Calculated properties

DFT-r2SCAN run on CsMgF3 (Pm-3m) finished: formation enthalpy = -3.46 eV atom⁻¹
r²SCAN+rVV10 run on As2 Ba2 Sr1 (P2_1/c, monoclinic) finished: formation enthalpy = -1.29 eV atom⁻¹
r²SCAN+U run on Mg10 Mn3 O16 (Pmmm, orthorhombic) finished: formation enthalpy = -2.70 eV atom⁻¹
r²SCAN+rVV10 run on corundum-type indium sulphide finished: formation enthalpy = -0.77 eV atom⁻¹; vs experimental value: In2S3 (I41/amd): formation enthalpy = -355.6 kJ/mol, or -0.7371 eV/atom (298 K)
DFT-r2SCAN run on Co4 Fe3 Mn2 Pd9 (P4/mmm, tetragonal) finished: formation enthalpy = -0.15 eV atom⁻¹
r²SCAN+U+rVV10 run on As2 Mn1 Ni4 O28 Re4 Te1 (P312, trigonal) finished: formation enthalpy = -1.56 eV atom⁻¹
DFT-r2SCAN run on Co2 Cu1 Te1 (P-3m1, trigonal) finished: formation enthalpy = 0.09 eV atom⁻¹
r²SCAN+rVV10 run on Cr8 Ga1 Te16 (P3m1, trigonal) finished: formation enthalpy = -0.36 eV atom⁻¹
DFT-r2SCAN run on Zr20Sb12N3Te (P-31m) finished: formation enthalpy = -1.00 eV atom⁻¹
r²SCANh run on CaAgN (I4/mmm) finished: formation enthalpy = -0.44 eV atom⁻¹
DFT-r2SCAN run on Mn4 N3 (Cmmm, orthorhombic) finished: formation enthalpy = -0.56 eV atom⁻¹
DFT-r2SCAN run on Co1 Ga5 O9 (C2/m, monoclinic) finished: formation enthalpy = -1.94 eV atom⁻¹
DFT-r2SCAN run on Li6InN3 (P-1) finished: formation enthalpy = -0.42 eV atom⁻¹
r²SCAN+rVV10 run on trigonal Bi2Ge2Te5 finished: formation enthalpy = -0.15 eV atom⁻¹; vs experimental value: formation enthalpy = -210 kJ/mol (powder, 298 K, EMF of concentration cells)
DFT-r2SCAN run on O1 Si1 Ti3 (Cmcm, orthorhombic) finished: formation enthalpy = -1.60 eV atom⁻¹
DFT-r2SCAN run on Ba1 Ca1 O6 Zr2 (Pmn2_1, orthorhombic) finished: formation enthalpy = -3.56 eV atom⁻¹